DFT results

Within hybrid DFT (HSE06), In6TeO12 (R-3) is found to have a calculated min. direct gap of 2.87 eV.
Within hybrid DFT (HSE06), InGa3N4 (Pmn21) is found to have a calculated min. direct gap of 2.35 eV. Experiment gives In0.25Ga0.75N (alloy, wurtzite, P63mc) a band gap of 2.71 eV (film, spectroscopic ellipsometry).
Within hybrid DFT (HSE06), CuAlSiSe4 (I-4) is found to have a calculated min. direct gap of 3.17 eV.
Within HSE06+D3, ZrNF (P21/c) is found to have a calculated min. direct gap of 3.80 eV, a density ρ of 5.59 g/cm^3 and an energy relative to competing phases of -59 meV/atom.
wurtzite BeO (P63mc) was studied in hybrid DFT (HSE06), where its calculated min. direct gap equals 9.63 eV. In the lab, it shows a band gap of 10.6 eV.
Within hybrid DFT (HSE06), BaSrCu4O4 (I-4m2) is found to have a calculated min. direct gap of 2.94 eV.
InCl (Cmcm) was studied in r2SCAN+rVV10, where its calculated min. direct gap equals 1.13 eV.
SrO2 (I4/mmm) was studied in hybrid DFT (HSE06), where its calculated min. direct gap equals 4.68 eV.
ordered K0.5Na2.5P (Immm) was studied in hybrid DFT (HSE06), where its calculated min. direct gap equals 0.49 eV.
Within hybrid DFT (HSE06), BiSI (P3m1) is found to have a calculated min. direct gap of 2.11 eV. In experiments on BiSI (Pnma), the smallest direct gap is 1.63 eV (room-temperature photoluminescence peak).
tetragonal KN3 (I4/mcm) was studied in hybrid DFT (HSE06), where its calculated min. direct gap equals 5.57 eV.
Within HSE06+D3, HgAl2Te4 (I-4) is found to have a calculated min. direct gap of 2.04 eV, a density ρ of 5.95 g/cm^3 and an energy relative to competing phases of -34 meV/atom. Measurements on it find a density of 5.81 g/cm³ (defect chalcopyrite (uncertain)).
Within hybrid DFT (HSE06), Rb3Cd2Cl7 (I4/mmm) is found to have a calculated min. direct gap of 4.52 eV.
TlLuS2 (R-3m) was studied in hybrid DFT (HSE06), where its calculated min. direct gap equals 3.25 eV.
TiOF (P21/c) was studied in hybrid DFT (HSE06), where its calculated min. direct gap equals 1.70 eV.
Rb2ZrO3 (Cmcm) was studied in DFT (r2SCAN), where its calculated min. direct gap equals 4.29 eV.
tetragonal GeS2 (I-42d) was studied in hybrid DFT (HSE06), where its calculated min. direct gap equals 3.84 eV.
Within hybrid DFT (HSE06), PaON (P4/nmm) is found to have a calculated min. direct gap of 3.09 eV.
Within hybrid DFT (HSE06), YWO4Cl (C2/m) is found to have a calculated min. direct gap of 4.90 eV.
Within hybrid DFT (HSE06), Be7Te5Se2 (P21) is found to have a calculated min. direct gap of 3.29 eV, a density ρ of 4.92 g/cm^3 and an energy relative to competing phases of 25 meV/atom.
TaOCl2 (C2/m) was studied in r2SCAN+rVV10, where its calculated min. direct gap equals 1.22 eV.
Within hybrid DFT (HSE06), RbAlF4 (P4/mbm) is found to have a calculated min. direct gap of 9.67 eV.
Within r2SCAN+D4, CdI (P-3m1) is found to have a calculated min. direct gap of 2.16 eV.
Within hybrid DFT (HSE06), PbHfO3 (I4/m) is found to have a calculated min. direct gap of 3.42 eV. Experiment gives PbHfO3 (perovskite, Pbam) a band gap of 3.4 eV (optical measurement).
UWO6 (P4) was studied in DFT (r2SCAN), where its calculated min. direct gap equals 2.13 eV.
Within hybrid DFT (HSE06), CsNaMg2H6 (Fm-3m) is found to have a calculated min. direct gap of 3.78 eV.
α-LiAlO2 (R-3m) was studied in hybrid DFT (HSE06), where its calculated min. direct gap equals 8.56 eV.
MgNb2O6 (P-31m) was studied in DFT (r2SCAN), where its calculated min. direct gap equals 3.68 eV. As measured, MgNb2O6 (Pbcn) has an optical gap of 4.2 eV (single crystal, 15 K, optical absorption edge).
Within DFT (r2SCAN), CaZnOS (P63mc) is found to have a calculated min. direct gap of 3.39 eV. As measured, it has a band gap of 3.7 eV (experimental value quoted from Sambrook et al. 2007).
Within DFT (PBEsol), NdAsO4 (I41/amd) (remark: 4f levels left out) is found to have a calculated min. direct gap of 4.01 eV.
TaOF2 (C2/m) was studied in HSE06+D3, where its calculated min. direct gap equals 1.42 eV, its density ρ equals 7.52 g/cm^3 and its energy relative to competing phases equals 241 meV/atom.
Within DFT (r2SCAN), scheelite-type PbMoO4 is found to have a calculated min. direct gap of 3.13 eV.